trigonal RbMgCrBr₆ (P312) by HLE16 => max. atomic spin moment ms 3.659 Bohr magnetons
rhombohedral FeCuO₃ (R-3) by rVV10+U (remark: doubtful) => max. atomic spin moment ms 3.814 Bohr magnetons
triclinic V₈O₁₅ (P-1), +0.75% strain applied along the [010] axis by DFT-HSE06 => max. atomic spin moment ms 1.418 Bohr magnetons
RbCrSe2 (R-3m), spins up-up-down-down by SCAN0 => max. atomic spin moment ms 3.132 Bohr magnetons, magnetic energy difference ΔE vs. the FM-start calculation 54.07 meV per Cr atom
tetragonal ErTi₂Ga₄ (I4/mmm), +1.5% biaxial strain parallel to (001) by DFT-PBEsol => max. atomic spin moment ms 2.500 Bohr magnetons
tetragonal NaMoIn₂F₆ (P4/mmm), ordered P4/mmm structure with 33% unlike-atom pairs by DFT-HSE06 => max. atomic spin moment ms 2.614 Bohr magnetons, energy difference ΔE with respect to the Fm-3m ordered configuration 68.85 meV per atom
BaIrF6 (R-3m) by DFT-HSE06 => max. atomic spin moment ms 0.768 Bohr magnetons
rhombohedral KFeF₆ (R-3) by PBEsol+SOC => max. atomic spin moment ms 2.298 Bohr magnetons, largest orbital moment magnitude on any atom 0.005 Bohr magnetons
monoclinic CoCrRhSe₄ (Cm), uud state by AM05 => max. atomic spin moment ms 2.342 Bohr magnetons, magnetic energy difference ΔE vs. the FM-start calculation 9.158 meV per Cr atom
trigonal KCrOsO₆ (P312) by LDA+U => max. atomic spin moment ms 2.687 Bohr magnetons
CrRuP (Pnma), +1.6% biaxial strain in the (001) plane by HLE16 => max. atomic spin moment ms 4.025 Bohr magnetons
rhombohedral OsCl₂F₆ (R-3) by optB88-vdW+SOC => max. atomic spin moment ms 1.414 Bohr magnetons, largest orbital moment magnitude on any atom 0.366 Bohr magnetons
monoclinic MoPt₂S₆ (C2/m) by DFT-HSE06 => max. atomic spin moment ms 1.786 Bohr magnetons
rhombohedral EuPtAl₂ (R3m) by PBEsol+SOC => max. atomic spin moment ms 6.477 Bohr magnetons, largest orbital moment magnitude on any atom 0.427 Bohr magnetons, energy per atom referenced to the Cmcm structure 111.5 meV per atom
trigonal CsCrSO₆ (P312), in the unit cell of CsMoSO₆ by mBEEF => max. atomic spin moment ms 1.383 Bohr magnetons
monoclinic UCu₂P₂O₁₀ (C2/m), +2% biaxial strain parallel to (010) by DFT-PBEsol => max. atomic spin moment ms 0.610 Bohr magnetons, energy relative to the unstrained structure 4.333 meV per atom, average in-plane stress (tensile positive) 2.564 GPa
monoclinic Pb₂MnWO₆ (P2₁/c) by LC-ωPBE (remark: not the ground state; doubtful) => max. atomic spin moment ms 4.430 Bohr magnetons
monoclinic CsCr₅Se₈ (C2/m), external pressure of 0.5 GPa by DFT-PBEsol => max. atomic spin moment ms 2.951 Bohr magnetons
Ba2CoAgN2 (Pmmm) by DFT-HSE06 => max. atomic spin moment ms 1.790 Bohr magnetons
rhombohedral CrSbF₆ (R-3) by DFT-PBEsol => max. atomic spin moment ms 2.709 Bohr magnetons
monoclinic MoTlOCl₄ (C2) by r2SCAN+rVV10 => max. atomic spin moment ms 0.837 Bohr magnetons
hexagonal FeGaO₃ (P6₃/mmc) by SCAN => max. atomic spin moment ms 4.177 Bohr magnetons [measured: FeGaO3 (Pc2_1n, Pna21): ordered moment = 4.5 μB (for Fe, Fe2 site)]
tetragonal AmOCl (P4/nmm), +0.75% strain applied along the [110] axis by PBEsol+SOC => max. atomic spin moment ms 5.647 Bohr magnetons, largest orbital moment magnitude on any atom 1.506 Bohr magnetons
monoclinic CrPd₂O₆ (C2/m), moments aligned ferromagnetically by rev-vdW-DF2 => max. atomic spin moment ms 1.985 Bohr magnetons
LiSc2RuO6 (C2/m) by DFT-HSE06 => max. atomic spin moment ms 2.157 Bohr magnetons
Sc2V2AsP3O16 (Cm), spins ferromagnetic by DFT-HSE06 => max. atomic spin moment ms 1.874 Bohr magnetons
rhombohedral BiGa₂FeO₆ (R3) by DFT (LDA) (remark: not the ground state) => max. atomic spin moment ms 3.870 Bohr magnetons
tetragonal perovskite KMnF₃ (I4/mcm), +3% [001] uniaxial strain, lateral dimensions fixed by DFT-HSE06 (remark: not the ground state) => max. atomic spin moment ms 4.655 Bohr magnetons [measured: KMnF3 (Pnma): ordered moment = 4.8 μB (for Mn, give or take 0.2, at 10 K, by neutron diffraction, on a powder)]
tetragonal Ba₂UCrO₆ (P4/mmm), ordered P4/mmm structure with 67% unlike-atom pairs by PBEsol+SOC => max. atomic spin moment ms 2.666 Bohr magnetons, largest orbital moment magnitude on any atom 0.684 Bohr magnetons, energy difference ΔE with respect to the Fm-3m ordered configuration 74.51 meV per atom
orthorhombic Co₂PtNi (Amm2), -3% biaxial strain parallel to (100) by DFT-r2SCAN => max. atomic spin moment ms 2.018 Bohr magnetons
tetragonal Li₂MnGeSe₄ (I-42m), parallel spin configuration by DFT-PBEsol => max. atomic spin moment ms 4.057 Bohr magnetons
triclinic C₁₂H₁₀CuN₁₂ (P-1), +1.5% biaxial strain parallel to (001) by r2SCAN+D3(BJ) => max. atomic spin moment ms 0.679 Bohr magnetons, energy relative to the unstrained structure 0.345 meV per atom, average in-plane stress (tensile positive) 0.350 GPa